Simulation summary

## trigonal Pb2Pt3SiTi3 in P3m1
PBEsol results
calculated bandgap: 0.70 eV

## monoclinic ordered W0.5Mo0.5 in C2/m, on the lattice of TaMo
HSE06 results
average DOS within approximately ±0.2 eV of the Fermi level: 0.396 states/eV per atom

## C16 NiZr2
r²SCAN results
remark: without LO-TO splitting
top zone-centre optical mode: 207 cm^-1

## rhombohedral V3W2 in R-3m
HSE06 results
lowest optical-branch frequency at the BZ center (negative for an imaginary mode): 153.3 cm^-1

## cubic CrNi4Pd in F-43m
HSE06 results
remark: not the ground state
net magnetization: 1.21 Bohr magnetons per atom

## CCdTi2 MAX phase
HSE06 results
calculated bandgap: 0.00 eV

## monoclinic CdHgSe3Zn in Cc, -1% uniaxial strain along [010]
Stillinger-Weber (force field) results
lowest optical-branch frequency at the BZ center (negative for an imaginary mode): 60.84 cm^-1

## monoclinic HgMgTe3Zn in Cm
PBEsol results
lowest optical-branch frequency at the BZ center (negative for an imaginary mode): 30.12 cm^-1

## Ca4Ir2InGaN2 in I4/mmm
LDA results
cell volume per atom: 18.3 Å3/atom

## tetragonal BGe2Ru2Sr in P4/mmm
PBEsol results
bulk modulus: 134 GPa

## tetragonal Eu4OSb2 in I4/mmm
PBEsol results
lowest optical-branch frequency at the BZ center (negative for an imaginary mode): 57.07 cm^-1

## tetragonal Ba2CaSb2Sc in P-4m2
r2SCAN+SOC results
E_form: -0.92 eV atom⁻¹

## monoclinic AgGaP2S2Se4 in C2
DD-r2SCANH results
calculated bandgap: 1.77 eV

## monoclinic InSbTe4 in C2/m
optB88-vdW results
lowest optical-branch frequency at the BZ center (negative for an imaginary mode): 42.25 cm^-1

## rhombohedral InO8Sc3Zn2 in R-3m
MACE-MPA-0 (machine-learned potential) results
VRH shear modulus G: 64.07 GPa
Young's modulus E in the Hill approximation: 168.2 GPa
single-crystal elastic constant C11: 251.6 GPa
single-crystal elastic constant C12: 109.5 GPa
single-crystal elastic constant C13: 95.05 GPa
single-crystal elastic constant C33: 243.9 GPa

## magnesium monoxide (MgO)
PET-MAD-S 1.6 (machine-learned potential) results
cell volume per atom: 9.3 Å3/atom
experimental value: volume = 9.34 Å³/atom (diffraction)